Simulation summary

LiZnVF7 (P-1) by r2SCAN+U (remark: the magnetic order is undecided) → maximum atomic magnetic moment μ<sub>max</sub> 0.78 Bohr magnetons, saturation magnetisation μ_0M_s 0.10 T, magnetic energy difference ΔE = E<sub>other</sub> − E<sub>FM</sub> (lowest-energy other order) 0.0 meV per magnetic atom
MgV<sub>8</sub>O<sub>9</sub> (P-1) by r²SCAN → maximum atomic magnetic moment μ<sub>max</sub> 2.10 Bohr magnetons, saturation magnetisation μ_0M_s 0.00 T, magnetic energy difference ΔE = E<sub>other</sub> − E<sub>FM</sub> (lowest-energy other order) -416.9 meV per magnetic atom
NaMnAsPO<sub>7</sub> (P1) by PBE+U → maximum atomic magnetic moment μ<sub>max</sub> 3.43 Bohr magnetons, saturation magnetisation μ_0M_s 0.00 T, magnetic energy difference ΔE = E<sub>other</sub> − E<sub>FM</sub> (lowest-energy other order) -1 meV per magnetic atom
MnO<sub>2</sub> (manganese dioxide) (I4<sub>1</sub>/amd) by r2SCAN+U → maximum atomic magnetic moment μ<sub>max</sub> 2.54 Bohr magnetons, saturation magnetisation μ_0M_s 0.00 T, magnetic energy difference ΔE = E<sub>other</sub> − E<sub>FM</sub> (lowest-energy other order) -26.6 meV per magnetic atom; vs experiment: MnO2 (P42/mnm): ordered moment = 2.34 μB (for Mn)
CoO (cobalt monoxide) (P4<sub>2</sub>/mnm) by r2SCAN+U+rVV10 → maximum atomic magnetic moment μ<sub>max</sub> 2.44 Bohr magnetons, saturation magnetisation μ_0M_s 0.00 T, magnetic energy difference ΔE = E<sub>other</sub> − E<sub>FM</sub> (lowest-energy other order) -56 meV per magnetic atom; vs experiment: CoO (NaCl type, Fm-3m): ordered moment = 3.8 μB (for Co, extrapolated to 0 K)
Cr<sub>2</sub>O<sub>3</sub> (chromium(III) oxide) (Immm) by r2SCAN+U → maximum atomic magnetic moment μ<sub>max</sub> 2.43 Bohr magnetons, saturation magnetisation μ_0M_s 0.00 T, magnetic energy difference ΔE = E<sub>other</sub> − E<sub>FM</sub> (lowest-energy other order) -62 meV per magnetic atom; vs experiment: Cr2O3 (R-3c): ordered moment = 2.48 μB (for Cr, spherical neutron polarimetry)
CsFeGeO<sub>4</sub> (C2) by r²SCAN → maximum atomic magnetic moment μ<sub>max</sub> 3.58 Bohr magnetons, saturation magnetisation μ_0M_s 0.00 T, magnetic energy difference ΔE = E<sub>other</sub> − E<sub>FM</sub> (lowest-energy other order) -177 meV per magnetic atom
CoBr<sub>2</sub> (cobalt bromide) (Pnnm) by r2SCAN+U → maximum atomic magnetic moment μ<sub>max</sub> 2.66 Bohr magnetons, saturation magnetisation μ_0M_s 0.00 T, magnetic energy difference ΔE = E<sub>other</sub> − E<sub>FM</sub> (lowest-energy other order) -33 meV per magnetic atom; vs experiment: CoBr2 (P-3m1): ordered moment = 2.8 μB (for Co, by neutron diffraction)
CePt<sub>5</sub>Pb (R-3) by r²SCAN → maximum atomic magnetic moment μ<sub>max</sub> 0.91 Bohr magnetons, saturation magnetisation μ_0M_s 0.00 T, abs((N_↑ − N_↓)/(N_↑ + N_↓)) at E<sub>F</sub> 0.0 %
CoV<sub>2</sub>O<sub>6</sub> (cobalt metavanadate) (I4/mmm) by r²SCAN → maximum atomic magnetic moment μ<sub>max</sub> 2.40 Bohr magnetons, saturation magnetisation μ_0M_s 0.00 T, magnetic energy difference ΔE = E<sub>other</sub> − E<sub>FM</sub> (lowest-energy other order) -30 meV per magnetic atom; vs experiment: CoV2O6 (C2/m): ordered moment = 4.77 μB (for Co, including a large orbital part, at 4 K, by neutron diffraction, on a powder); CoV2O6 (P-1): saturation moment per atom = 0.3222 μB (powder, in a saturating field, 2 K, magnetisation isotherm)
Cr2ReO6 (P42/mnm) by r2SCAN+U → maximum atomic magnetic moment μ<sub>max</sub> 2.43 Bohr magnetons, saturation magnetisation μ_0M_s 0.88 T, magnetic energy difference ΔE = E<sub>other</sub> − E<sub>FM</sub> (lowest-energy other order) 7 meV per magnetic atom; vs experiment: ordered moment = 1.63 μB (for Cr, 2 K, neutron powder diffraction)
La<sub>4</sub>Fe<sub>3</sub>O<sub>12</sub> (P-1) by r²SCAN → maximum atomic magnetic moment μ<sub>max</sub> 3.18 Bohr magnetons, saturation magnetisation μ_0M_s 0.00 T, magnetic energy difference ΔE = E<sub>other</sub> − E<sub>FM</sub> (lowest-energy other order) -20 meV per magnetic atom
KNiO3 (P63/mmc) by r²SCAN → maximum atomic magnetic moment μ<sub>max</sub> 0.24 Bohr magnetons, saturation magnetisation μ_0M_s 0.17 T, abs((N_↑ − N_↓)/(N_↑ + N_↓)) at E<sub>F</sub> 100 %, magnetic energy difference ΔE = E<sub>other</sub> − E<sub>FM</sub> (lowest-energy other order) 8 meV per magnetic atom
Sr<sub>2</sub>MnFeO<sub>6</sub> (Fm-3m) by r2SCAN+U → maximum atomic magnetic moment μ<sub>max</sub> 3.60 Bohr magnetons, saturation magnetisation μ_0M_s 0.78 T, abs((N_↑ − N_↓)/(N_↑ + N_↓)) at E<sub>F</sub> 22 %, magnetic energy difference ΔE = E<sub>other</sub> − E<sub>FM</sub> (lowest-energy other order) 38 meV per magnetic atom
MnBr<sub>2</sub> (manganese bromide) (C2/m) by r2SCAN+rVV10 → maximum atomic magnetic moment μ<sub>max</sub> 4.47 Bohr magnetons, saturation magnetisation μ_0M_s 0.00 T, magnetic energy difference ΔE = E<sub>other</sub> − E<sub>FM</sub> (lowest-energy other order) -34 meV per magnetic atom; vs experiment: MnBr2 (CdI2 type, P-3m1): ordered moment = 5 μB (for Mn)
UAsSe (P4/nmm) by r²SCAN (remark: the magnetic order is undecided) → maximum atomic magnetic moment μ<sub>max</sub> 2.42 Bohr magnetons, saturation magnetisation μ_0M_s 0.45 T, abs((N_↑ − N_↓)/(N_↑ + N_↓)) at E<sub>F</sub> 77 %, magnetic energy difference ΔE = E<sub>other</sub> − E<sub>FM</sub> (lowest-energy other order) 1 meV per magnetic atom; vs experiment: ordered moment = 1.5 μB (ZrSiS type, for U), saturation moment per atom = 0.43 μB (4.2 K, spontaneous moment from easy-axis magnetisation)
Mn<sub>4</sub>NI<sub>5</sub> (P31m) by r2SCAN+U+rVV10 → maximum atomic magnetic moment μ<sub>max</sub> 3.93 Bohr magnetons, saturation magnetisation μ_0M_s 0.00 T, magnetic energy difference ΔE = E<sub>other</sub> − E<sub>FM</sub> (lowest-energy other order) -104 meV per magnetic atom
CuMg<sub>4</sub>O<sub>5</sub> (C2/m) by r2SCAN+rVV10 → maximum atomic magnetic moment μ<sub>max</sub> 0.60 Bohr magnetons, saturation magnetisation μ_0M_s 0.00 T, magnetic energy difference ΔE = E<sub>other</sub> − E<sub>FM</sub> (lowest-energy other order) -102 meV per magnetic atom
Fe3Pt (P63/mmc) by r²SCAN → maximum atomic magnetic moment μ<sub>max</sub> 3.11 Bohr magnetons, saturation magnetisation μ_0M_s 2.08 T, abs((N_↑ − N_↓)/(N_↑ + N_↓)) at E<sub>F</sub> 60 %, magnetic energy difference ΔE = E<sub>other</sub> − E<sub>FM</sub> (lowest-energy other order) 92.5 meV per magnetic atom; vs experiment: Fe3Pt (Cu3Au (L1_2) type, ordered, Pm-3m): saturation moment per atom = 2.2 μB (extrapolated to 0 K, magnetization); Fe3Pt (Cu3Au type, Pm-3m): ordered moment = 2.7 μB (for Fe, 4.2 K, atomically ordered)
RbCrCl3 (C2/c) by r2SCAN+rVV10 → maximum atomic magnetic moment μ<sub>max</sub> 3.37 Bohr magnetons, saturation magnetisation μ_0M_s 0.00 T, magnetic energy difference ΔE = E<sub>other</sub> − E<sub>FM</sub> (lowest-energy other order) -53 meV per magnetic atom
GdPd<sub>7</sub>B (F-43m) by r²SCAN (remark: the magnetic order is undecided) → maximum atomic magnetic moment μ<sub>max</sub> 7.01 Bohr magnetons, saturation magnetisation μ_0M_s 0.60 T, abs((N_↑ − N_↓)/(N_↑ + N_↓)) at E<sub>F</sub> 1 %, magnetic energy difference ΔE = E<sub>other</sub> − E<sub>FM</sub> (lowest-energy other order) 1 meV per magnetic atom
Na<sub>2</sub>YCo<sub>3</sub>O<sub>8</sub> (R-3m) by r²SCAN (remark: the magnetic order is undecided) → maximum atomic magnetic moment μ<sub>max</sub> 0.50 Bohr magnetons, saturation magnetisation μ_0M_s 0.15 T, abs((N_↑ − N_↓)/(N_↑ + N_↓)) at E<sub>F</sub> 100 %, magnetic energy difference ΔE = E<sub>other</sub> − E<sub>FM</sub> (lowest-energy other order) 1 meV per magnetic atom
LaBeSi (I4<sub>1</sub>md) by r²SCAN → maximum atomic magnetic moment μ<sub>max</sub> 0.16 Bohr magnetons, saturation magnetisation μ_0M_s 0.13 T, abs((N_↑ − N_↓)/(N_↑ + N_↓)) at E<sub>F</sub> 42 %, magnetic energy difference ΔE = E<sub>other</sub> − E<sub>FM</sub> (lowest-energy other order) 56 meV per magnetic atom
FePd3 (P63/mmc) by r²SCAN → maximum atomic magnetic moment μ<sub>max</sub> 3.55 Bohr magnetons, saturation magnetisation μ_0M_s 0.87 T, abs((N_↑ − N_↓)/(N_↑ + N_↓)) at E<sub>F</sub> 41 %, magnetic energy difference ΔE = E<sub>other</sub> − E<sub>FM</sub> (lowest-energy other order) 88 meV per magnetic atom; vs experiment: FePd3 (Cu3Au type, Pm-3m): saturation moment per atom = 1 μB (approximate value); FePd3 (ordered AuCu3 type, Pm-3m): ordered moment = 2.73 μB (for Fe)
Ce2MnN3 (Immm) by r²SCAN → maximum atomic magnetic moment μ<sub>max</sub> 2.58 Bohr magnetons, saturation magnetisation μ_0M_s 0.00 T, abs((N_↑ − N_↓)/(N_↑ + N_↓)) at E<sub>F</sub> 0.0 %, magnetic energy difference ΔE = E<sub>other</sub> − E<sub>FM</sub> (lowest-energy other order) -124 meV per magnetic atom
Cs<sub>2</sub>RuAsH<sub>6</sub> (P-3m1) by r²SCAN → maximum atomic magnetic moment μ<sub>max</sub> 0.34 Bohr magnetons, saturation magnetisation μ_0M_s 0.00 T, abs((N_↑ − N_↓)/(N_↑ + N_↓)) at E<sub>F</sub> 0.0 %, magnetic energy difference ΔE = E<sub>other</sub> − E<sub>FM</sub> (lowest-energy other order) -6 meV per magnetic atom
MoTeS (F-43m) by r2SCAN+D4 (remark: the magnetic order is undecided) → maximum atomic magnetic moment μ<sub>max</sub> 0.11 Bohr magnetons, saturation magnetisation μ_0M_s 0.03 T, abs((N_↑ − N_↓)/(N_↑ + N_↓)) at E<sub>F</sub> 4 %, magnetic energy difference ΔE = E<sub>other</sub> − E<sub>FM</sub> (lowest-energy other order) 0.0 meV per magnetic atom
Be<sub>2</sub>MnO<sub>3</sub> (Cmc2<sub>1</sub>) by r2SCAN+U+rVV10 → maximum atomic magnetic moment μ<sub>max</sub> 4.08 Bohr magnetons, saturation magnetisation μ_0M_s 0.00 T, magnetic energy difference ΔE = E<sub>other</sub> − E<sub>FM</sub> (lowest-energy other order) -59 meV per magnetic atom
NiMnF<sub>8</sub> (Imm2) by r2SCAN+U (remark: the magnetic order is undecided) → maximum atomic magnetic moment μ<sub>max</sub> 2.35 Bohr magnetons, saturation magnetisation μ_0M_s 0.32 T, magnetic energy difference ΔE = E<sub>other</sub> − E<sub>FM</sub> (lowest-energy other order) 0.0 meV per magnetic atom
double perovskite NaLa<sub>2</sub>OsO<sub>6</sub> by r²SCAN → maximum atomic magnetic moment μ<sub>max</sub> 1.36 Bohr magnetons, saturation magnetisation μ_0M_s 0.00 T, magnetic energy difference ΔE = E<sub>other</sub> − E<sub>FM</sub> (lowest-energy other order) -12 meV per magnetic atom
Ba<sub>2</sub>CrWO<sub>6</sub> (Fm-3m) by r²SCAN → maximum atomic magnetic moment μ<sub>max</sub> 2.21 Bohr magnetons, saturation magnetisation μ_0M_s 0.18 T, abs((N_↑ − N_↓)/(N_↑ + N_↓)) at E<sub>F</sub> 100 %, magnetic energy difference ΔE = E<sub>other</sub> − E<sub>FM</sub> (lowest-energy other order) 196.5 meV per magnetic atom
RbFeZnAs<sub>2</sub> (Cmme) by r2SCAN+rVV10 → maximum atomic magnetic moment μ<sub>max</sub> 3.07 Bohr magnetons, saturation magnetisation μ_0M_s 0.00 T, magnetic energy difference ΔE = E<sub>other</sub> − E<sub>FM</sub> (lowest-energy other order) -357.5 meV per magnetic atom